Simulation summary

| compound | symmetry | case | functional | remark | result | lab value |
|---|---|---|---|---|---|---|
| gamma-brass Ag5Zn8 | - | Al dopant on a Zn site (12-fold site), sublattice concentration 1/16 | LDA | doubtful: the k-mesh, or the interpolation on it, may be too coarse | density of states N(E) averaged over approximately EF ± 0.4 eV 0.166 states/eV per atom | - |
| MoGeSi | Pmn21 | - | PBE | - | density of states N(E) averaged over approximately EF ± 0.4 eV 0.131 states/eV per atom | - |
| TaTi2Si3C6 | P3m1 | N dopant on a C site (site 5 of 6), with 4.17% nitrogen | r2SCAN | doubtful | density of states N(E) averaged over approximately EF ± 0.4 eV 0.142 states/eV per atom | - |
| YB2C2 | P4/mbm | - | r2SCAN | - | density of states N(E) averaged over approximately EF ± 0.4 eV 0.167 states/eV per atom; isotropic shear modulus μ (Hill approximation) 129.6 GPa; aggregate Young's modulus Y (VRH) 314.7 GPa; C11 523.7 GPa; C12 215.5 GPa; C13 39.14 GPa | shear modulus = 87 GPa (polycrystal), Young's modulus = 207 GPa (polycrystal) |
| Hf2TiC3 | P2/m | - | PBEsol | - | density of states N(E) averaged over approximately EF ± 0.4 eV 0.154 states/eV per atom | - |
| WPt3 | I4/mmm | Re substituting for W, 11.1% Re | PW91 | - | density of states N(E) averaged over approximately EF ± 0.4 eV 0.710 states/eV per atom | - |
| PtCuAl4 | I422 | - | PBEsol | - | density of states N(E) averaged over approximately EF ± 0.4 eV 0.368 states/eV per atom | - |
| SrHfPt2Bi2 | R3m | - | PBE | - | density of states N(E) averaged over approximately EF ± 0.4 eV 0.223 states/eV per atom | - |
| Hf5N5O2 | C2/m | Ti substituting for Hf (next to 4 N and 2 O), 1 in 15 | r2SCAN | - | density of states N(E) averaged over approximately EF ± 0.4 eV 0.104 states/eV per atom | - |
| Mn2NF | R-3m | - | PBE | not the ground state | density of states N(E) averaged over approximately EF ± 0.4 eV 0.594 states/eV per atom; electron spin polarization in an energy window around EF 8.03 %; maximum local spin moment 2.581 μ_B | - |
| TaMoS2Te2 | P-6m2 | Ga substituting for Mo, 1 in 4 | rev-vdW-DF2 | - | density of states N(E) averaged over approximately EF ± 0.4 eV 0.710 states/eV per atom | - |
| BaRu2P2 | I4/mmm | neutral P vacancy, cell size N_atoms = 25 | r2SCAN | - | density of states N(E) averaged over approximately EF ± 0.4 eV 0.507 states/eV per atom | - |
| NbMoSe4 | P-6m2 | Sb dopant on a Se site (next to 3 Mo), with 25% antimony | rev-vdW-DF2 | - | density of states N(E) averaged over approximately EF ± 0.4 eV 0.763 states/eV per atom | - |
| Ba5Si3 | P4/ncc | La substituting for Ba (13-fold site), 1 in 20 | PBE | - | density of states N(E) averaged over approximately EF ± 0.4 eV 0.636 states/eV per atom | - |
| WMoN2 | P3m1 | - | LDA | - | density of states N(E) averaged over approximately EF ± 0.4 eV 0.648 states/eV per atom | - |
| NiGaS2Cl2 | - | isolated sheet | PBEsol | - | density of states N(E) averaged over approximately EF ± 0.4 eV 0.393 states/eV per atom; electron spin polarization in an energy window around EF 5.41 %; maximum local spin moment 0.052 μ_B | - |
| HfZrCN | P3m1 | neutral interstitial H, cell size N_atoms = 36 | PBEsol | - | density of states N(E) averaged over approximately EF ± 0.4 eV 0.292 states/eV per atom | - |
| ZrTa2Si6 | C222 | neutral Ta vacancy, cell size N_atoms = 36 | PBE | - | density of states N(E) averaged over approximately EF ± 0.4 eV 0.300 states/eV per atom | - |
| FeSi-type AuBe | - | Ga dopant on an Au site, sublattice concentration 1/16 | PBE | - | density of states N(E) averaged over approximately EF ± 0.4 eV 0.153 states/eV per atom | - |
| Heusler LiPd2Ge | Fm-3m | - | LDA | - | density of states N(E) averaged over approximately EF ± 0.4 eV 0.469 states/eV per atom | - |
| RuCoNi2Si8 | P2/m | Al dopant on a Ni site (site 2 of 2), sublattice concentration 1/4 | PBE | - | density of states N(E) averaged over approximately EF ± 0.4 eV 0.322 states/eV per atom | - |
| ZrTi2N3 | P-3m1 | - | PBEsol | - | density of states N(E) averaged over approximately EF ± 0.4 eV 0.387 states/eV per atom | - |
| ZrSeTe | P3m1 | neutral Se vacancy, 27-atom cell | LDA | - | density of states N(E) averaged over approximately EF ± 0.4 eV 0.370 states/eV per atom | - |
| TaV3Nb2N6 | P-6 | - | PBEsol | - | density of states N(E) averaged over approximately EF ± 0.4 eV 0.258 states/eV per atom; Ta2NbN3–V2NbN3 mixing energy (P-62m endmembers as reference) -3.661 meV per atom | - |
| SnGe10Si | Pm | neutral Ge vacancy (site 7 of 10), cell size N_atoms = 24 | LDA | - | density of states N(E) averaged over approximately EF ± 0.4 eV 0.200 states/eV per atom | - |
| TaMoS4 | P-6m2 | - | PBE+D3(BJ) | - | density of states N(E) averaged over approximately EF ± 0.4 eV 0.327 states/eV per atom; isotropic shear modulus μ (Hill approximation) 36.91 GPa; aggregate Young's modulus Y (VRH) 92.18 GPa; C11 212.7 GPa; C12 61.61 GPa; C13 8.89 GPa | - |
| Li15Si4 | I-43d | neutral Si vacancy, cell size N_atoms = 38 | LDA | doubtful | density of states N(E) averaged over approximately EF ± 0.4 eV 0.193 states/eV per atom | - |
| W | Im-3m | - | TPSS | - | density of states N(E) averaged over approximately EF ± 0.4 eV 0.464 states/eV per atom | - |
| iron(II) sulfide (FeS) | P4/nmm | - | vdW-DF-cx | - | density of states N(E) averaged over approximately EF ± 0.4 eV 0.595 states/eV per atom | - |
| zirconium carbosulfide MAX phase | P6_3/mmc | - | LAK | - | density of states N(E) averaged over approximately EF ± 0.4 eV 0.230 states/eV per atom | - |
| TiNbGe4 | F222 | neutral Ge vacancy (14-fold site), cell size N_atoms = 36 | PBEsol | - | density of states N(E) averaged over approximately EF ± 0.4 eV 0.363 states/eV per atom | - |
| gold (Au) | Fm-3m | substitutional Al, sublattice concentration 1/27 | PBEsol | doubtful | density of states N(E) averaged over approximately EF ± 0.4 eV 0.253 states/eV per atom | - |